Computed values

| Crystal | Space group | System | Method | Remark | Result | expt. |
|---|---|---|---|---|---|---|
| GeSn5C2 | P3m1 | - | LDA | without LO-TO splitting | highest-frequency Γ mode without LO–TO splitting 608 cm^-1 | - |
| La4Se3S3 | Pmc21, #26 | - | HISS | - | m_e* 0.41 mₑ | - |
| ScAlN2 | P-4m2, #115 | biaxial ε_∥ = -1%, (110) plane | r²SCAN | - | V/N 12 A^3/atom | - |
| Sc2Ge | P4/nmm, #129 | - | rev-vdW-DF2 | - | calculated band gap 0.0 eV | - |
| HfNb2VN4 | P3m1, #156 | - | GGA-PBEsol | - | frequency of the lowest Γ-point optical mode (negative values denote imaginary frequencies) 94.20 cm^-1; phonon-limited in-plane resistivity ρ_ab at 300 K 20.21 micro-ohm cm; phonon contribution to the c-axis resistivity at 300 K 176.1 micro-ohm cm; electron-phonon coupling strength λ 0.203; electronic MFP λ_e (T = 300 K) 9.741 nm | - |
| Au10CoNi | I4/mmm | - | TASK | not the ground state | total magnetic moment per atom 0.2 μB/atom | - |
| SiTe2 | Ibam, #72 | - | PET-OMat-S+D3(BJ) (machine-learned potential) | - | V/N 33 A^3/atom | - |
| Na2HPS4 | P1, #1 | - | GGA-PBEsol | - | frequency of the lowest Γ-point optical mode (negative values denote imaginary frequencies) 52.67 cm^-1; mean high-frequency relative permittivity 3.855; n_avg (long-wavelength limit, mean over directions) 1.963 | - |
| K3NaMoWO8 | P3m1, #156 | uniaxial strain ε = +0.5% along [11-20] | MACE-MPA-0 (machine-learned potential) | doubtful: the cells may differ in a second way, such as a distortion that only some of them made, so their differences needn't come from the stated change | V/N 19 A^3/atom | - |
| InGa6Sb7 | I-4m2, #119 | - | PET-MAD-S 1.6 (machine-learned potential) | - | bulk modulus B_0 47 GPa | - |
| SrCuIrGe2 | I-4m2, #119 | - | PET-OMat-S (machine-learned potential) | - | frequency of the lowest Γ-point optical mode (negative values denote imaginary frequencies) 60.31 cm^-1 | - |
| stannite Ag2CdGeSe4 | - | - | r²SCAN | doubtful: the gap is so narrow that the bands may be inverted | hole effective mass (harmonic mean over directions) 0.128 mₑ | - |
| SrZrSeO6 | P312, #149 | constrained to the SrZrTeO6 lattice | GW (G0W0@PBEsol) | - | calculated minimum direct band gap 3.739 eV | - |
| Ag2VPO6 | C2/m, #12 | - | GGA-PBEsol | - | V/N 12 A^3/atom | volume 12.33 Å³/atom (diffraction) |
| CrPd2Ni3P3 | Amm2, #38 | - | r²SCAN | - | Cr–neighbour distance averaged over the 11 closest atoms 2.625 Å | - |
| CdBiP | I212121, #24 | - | PET-OMAD-S (machine-learned potential) | - | V/N 26 A^3/atom | - |